Compound  Space group  System  Method  Remark  B0 [GPa]  experiment
Cd2BaSb2  No. 164  -  PET-OMat-S (machine-learned potential)  -  35  -
S  No. 152  -  DFT-PBEsol  -  12  S (orthorhombic, Fddd): bulk modulus 7.61 GPa
Al4AgNi3  No. 65  -  PET-OMat-S (machine-learned potential)  -  141  -
Sn3SrBa2O9  No. 164  -  rigid-ion Morse (force field)  -  154  -
Al3Sb2As  No. 119  -  optB88-vdW  -  55  -
Lu3GaN4  Pm-3m  -  MACE-MPA-0 (machine-learned potential)  -  192  -
ordered Hf0.5Zr0.5N  No. 187  -  SevenNet-0 (machine-learned potential)  -  257  -
MnFeNi2  Pmmm  -  MEAM (force field)  -  173  -
HfPbIn2O4  No. 164  -  MACE-MPA-0 (machine-learned potential)  -  30  -
ordered HfSn0.5Si0.5O4  No. 119  -  DFT-PBEsol  -  212  -
HfTi3C4  C2/m  -  PET-OMat-S (machine-learned potential)  -  241  -
ordered PbHf0.5Ti0.5O3  No. 160  -  DFT-PBEsol  -  143  -
RuZrSr2O6  No. 123  -  MACE-MPA-0 (machine-learned potential)  not the ground state  156  -
ordered Na0.5Li0.5FeAs  No. 99  -  MACE-MPA-0 (machine-learned potential)  -  68  -
YbMnO2  R-3m  -  PET-OMat-S (machine-learned potential)  not the ground state  110  -
SnZnO3  No. 12  -  rigid-ion Morse (force field)  -  143  -
Cd2AsI  No. 156  -  PBE+D3(BJ)  -  28  -
La2PbHfO6  R-3  -  SevenNet-l3i5 (machine-learned potential)  -  94  -
Al2AsSb  R3m  -  DFT (LDA)  -  63  -
Ca3Ag3AsP2  P-62c  -  DFT-PBEsol  -  75  -
ordered Ga0.4Al0.6P0.8As0.2  No. 160  -  GFN1-xTB (tight binding)  -  66  -
alpha-GeTe  R3m  -  DFT-PBE  -  33  bulk modulus 49.9 GPa
Zr2CN  P4/mmm  -  DFT-PBE  -  238  -
face-centered cubic Cd  -  pressure: 8 GPa  MACE-MPA-0 (machine-learned potential)  -  87  Cd (P63/mmc) at ambient pressure: bulk modulus 46.7 GPa (298 K, isothermal)
rock-salt MgSe  Fm-3m  -  DFT-PBEsol  -  65  bulk modulus 62.8 GPa (powder, energy-dispersive X-ray diffraction under pressure)
ScGaAl2O6  R3  -  MACE-MPA-0+D3(BJ) (machine-learned potential)  -  208  -
CdMnTe2  C2/m  -  MACE-MPA-0 (machine-learned potential)  -  47  Cd0.5Mn0.5Te (alloy, zincblende, F-43m): bulk modulus 40 GPa (ultrasonic)
CoPdSi2  P4/mmm  -  PET-OMat-S (machine-learned potential)  -  166  -
Se  No. 221  -  DFT-PBE  -  71  Se (hexagonal, P3121): bulk modulus 9.1 GPa (298 K)
ZrSiO4  No. 65  -  DFT-PBE  -  231  ZrSiO4 (zircon, I41/amd): bulk modulus 227.9 GPa (single crystal, 298 K, adiabatic, nonmetamict)
ZnSiN2  No. 156  -  DFT-PBE  -  166  -
Sn3CGe2  No. 156  -  PET-OMat-S (machine-learned potential)  -  53  -